We ran r²SCAN on Ga3Fe2Mn4(11-20) surface (space group P-3m1) (slab: large) and found that its adsorption energy of O by r2SCAN is -0.931 eV. We ran r2SCAN+D4 on Ta2Te (space group P4/nmm) and found that its exfoliation energy is 25.2 meV/Å² and its exfoliation energy without the dispersion term is 9.99 meV/Å². When Sn4FeMn(110) surface (space group I422) is calculated with RPBE, the adsorption energy of C by RPBE is 2.71 eV. We ran r²SCAN on HfMg2O4 (space group C2/m) and found that its formation energy is -3.24 eV per atom. We ran G0W0 with the Bethe-Salpeter equation (from r2SCAN) on HfNF (space group P21/c) (remark: estimated for the indirect exciton, with the direct one at 4.10 eV) and found that its calculated optical gap by G0W0 and the Bethe-Salpeter equation is 3.63 eV. We ran r²SCAN on HfIn2S3 (space group P21/m) and found that its magnetic moment is 0.00 μB per atom. In experiments on RuNb (P4/mmm), the volume is 15.88 Å³/atom (diffraction). We ran r²SCAN on RuNb (space group Immm) (non-spin-polarized) and found that its volume is 15.8 Å³ per atom. We ran r2SCAN+rVV10 on SrAs2S4 (space group P1) and found that its density is 3.41 g/cm³, its energy above competing phases is 63 meV/atom and its cohesive energy is 3.70 eV/atom. When the (110) surface of Sc4Ir7Ge6 (space group Im-3m) is calculated with r²SCAN, the surface energy is 1.97 J/m². When YSeBr (space group Pmmn) is calculated with r²SCAN, the bulk modulus is 18 GPa. When CdLuCsTe3 (space group Cmcm) is calculated with r2SCAN+rVV10, the magnetic moment is 0.00 μB per atom. When AsTe (space group Fm-3m) is calculated with r2SCAN+rVV10, the bulk modulus is 71 GPa. We ran HSE on Ag4Ba4Ge2Te9 (space group Pbam) and found that its calculated band gap is 0.80 eV. We ran r²SCAN on O in an interstitial position in B20 nickel monosilicide (space group P213) and found that its volume that one added O atom takes up is 14.8 Å³ and its change of the cell's net moment with one O atom added is 0.00 μB. When Mg15Th (space group P-6m2) is calculated with r²SCAN, the density is 2.59 g/cm³, the energy above competing phases is 54 meV/atom, the cohesive energy is 1.93 eV/atom and the states at Fermi level is 0.40 per eV per atom. When lithium chromium titanium oxide (space group P4322) is calculated with r2SCAN+U, the bulk modulus is 137 GPa. When ZnSrGe2 (space group Cmcm) is calculated with r²SCAN, the shear modulus is 31 GPa and the Young's modulus is 79 GPa. When Zn3CdMg8Te12 (space group P1) is calculated with r2SCAN+rVV10, the density is 4.38 g/cm³, the energy above competing phases is 12 meV/atom and the cohesive energy is 2.97 eV/atom. We ran r²SCAN on Y3Ni13B2 (space group P6/mmm) and found that its shear modulus is 83 GPa and its Young's modulus is 214 GPa. When Sn3Ca2O8 (space group C2/m) is calculated with r²SCAN, the depth of the self-trapped hole's level is 1.97 eV and the hole self-trapping energy is 0.842 eV. We ran r²SCAN on Cd4Au2Mg5 (space group Pbam) and found that its volume is 20.1 Å³ per atom. We ran r²SCAN on WCuBa2O6(101) surface (space group I4/mmm) and found that its surface energy is 0.87 J/m². When NbBi15Ba24O64 (space group R3m) is calculated with HSE, the calculated band gap with spin-orbit coupling is 3.03 eV. When Y3GaO6 (space group Cmc21) is calculated with HSE, the complexity factor of the electrons in HSE06 is 1, the electron mass in HSE06, in the lightest direction is 0.46 mₑ, the electron mass in HSE06, in the heaviest direction is 0.49 mₑ, the least vertical distance from the electrons' band to the next, near its edge, in HSE06 is 0.93 eV, the assured complexity factor of the electrons in HSE06 is 1 and the assured density-of-states mass of the electrons in HSE06 is 0.47 mₑ.